{"compound": "HfTiMoS6", "system": "free-standing 2D crystal, lattice parameters set to HfSnMoS6 values", "method": "HSE06", "maximum local spin moment [Bohr magnetons]": 1.818}
{"compound": "BaTaO3", "space_group": "Pm-3m", "system": "(001) plane strained biaxially by -1%", "method": "r2SCAN", "DOS near EF (about ±0.2 eV) [states/eV per atom]": 0.226}
{"compound": "La2Mn2N3Cl3", "space_group": "P-6m2", "system": "on the lattice of In2Mn2N3Cl3", "method": "PBE", "total magnetic moment per atom [Bohr magnetons per atom]": 0.7}
{"compound": "ZrSiS4", "space_group": "R-3m", "method": "AM05", "DOS near EF (about ±0.2 eV) [states/eV per atom]": 0.485}
{"compound": "BaSnF4", "space_group": "P4/nmm", "system": "+1% [110] uniaxial strain", "method": "PBE+D3(BJ)", "energy relative to the unstrained structure [meV/atom]": 0.191, "longitudinal stress in uniaxial tension (+) or compression (−) [GPa]": 0.368}
{"compound": "Co2NiSi6", "space_group": "P-3m1", "system": "(0001) plane strained biaxially by -1%", "method": "PBEsol", "cell length a [angstrom]": 3.721, "lattice constant c [angstrom]": 9.321, "density [g/cc]": 5.127, "mean NN distance [angstrom]": 2.280, "shortest Ni–neighbor distance in the first coordination shell [angstrom]": 2.303, "longest Ni–X distance (X = first-shell neighbor) [angstrom]": 2.361}
{"compound": "AlLa", "space_group": "Pm-3m", "method": "PBEsol", "cell volume per atom [Å³/atom]": 26}
{"compound": "IrNiGeSi", "space_group": "Pm", "method": "MS2", "DOS near EF (about ±0.2 eV) [states/eV per atom]": 0.347}
{"compound": "BaBiO2Br", "space_group": "I4mm", "system": "+2% uniaxial strain along [110], other dimensions held", "method": "PET-OMAD-S (machine-learned potential)", "energy relative to the unstrained structure [meV/atom]": 2.920, "longitudinal stress in uniaxial tension (+) or compression (−) [GPa]": 2.067}
{"compound": "MnTaNbO6", "space_group": "P42nm", "method": "PBEsol", "density [g/cc]": 6.785, "mean NN distance [angstrom]": 1.998, "cell length a [angstrom]": 4.747, "lattice constant c [angstrom]": 9.228, "mean bond length between the Mn site and its 6 nearest neighbours [angstrom]": 2.119}
{"compound": "CoIrAl2", "space_group": "Fm-3m", "system": "on the lattice of LiIrAl2", "method": "r2SCAN", "DOS near EF (about ±0.2 eV) [states/eV per atom]": 0.358, "Fermi-surface average of vF [10⁵ m/s]": 6.226, "spin polarisation in the vicinity of the Fermi level [%]": 26.34, "maximum local spin moment [Bohr magnetons]": 0.994}
{"compound": "SnZnSi2O6", "space_group": "C2/c", "method": "HSE06@PBE", "computed Eg (direct) [eV]": 4.309}
{"compound": "Au", "space_group": "Im-3m", "lab value": "Au (native gold, Fm-3m): density 19.3 g/cm³", "method": "PBEsol", "density [g/cc]": 19.25, "cell length a [angstrom]": 3.239}
{"compound": "Au5Sn", "space_group": "R32", "lab value": "a = 5.092, c = 14.333 Å (diffraction), density 16300 kg/m³ (ζ')", "method": "PBE", "cell length a [angstrom]": 5.164, "lattice constant c [angstrom]": 14.74, "density [g/cc]": 16.15, "mean NN distance [angstrom]": 2.944, "shortest Sn–neighbor distance in the first coordination shell [angstrom]": 2.982, "longest Sn–X distance (X = first-shell neighbor) [angstrom]": 3.010}
{"compound": "HfCr2", "space_group": "Fd-3m", "method": "revPBE", "cell volume per atom [Å³/atom]": 15}
{"compound": "SnWO5", "space_group": "Pm", "system": "(001) in-plane biaxial strain of +1%, no out-of-plane cell relaxation", "method": "PBE", "electron effective mass [m₀]": 0.46}